DFT results

Formula	Symmetry	Case	Theory	Remark	Result	experiment
TaScSr2O6	Amm2, no. 38	sheared by +1.8% between the [001] and [100] axes	DFT (PBEsol)	doubtful: the cell may not be fully relaxed	⟨d_NN⟩ 2.120 Å; shortest Ta–neighbor distance in the first coordination shell 1.943 Å; maximum distance from Ta to its first-shell neighbors 2.043 Å	-
VSe	Cmcm	+3% biaxial strain in the (001) plane	MACE-MPA-0 (machine-learned potential)	doubtful: it relaxed to a cell whose proportions differ from the given one's by over 8%	volume per atom 18.3 A^3/atom	unstrained VSe (P63/mmc): volume 16.59 Å³/atom (diffraction)